ν-NdBO3: theory against experiment

Volume: experiment: 12.10 Å³/atom (293 K, diffraction) | calculated: PBE0 12.42 Å³/atom; r²SCAN 12.22 Å³/atom; r²SCAN+rVV10 11.89 Å³/atom